Calculated properties

Compound & Symmetry & Functional & Volume [Å³ per atom] & measured \\
\hline
C2H12B2N2 & P21/c & LDA & 6.5 & volume 7.55 Å³/atom (100 K, diffraction) \\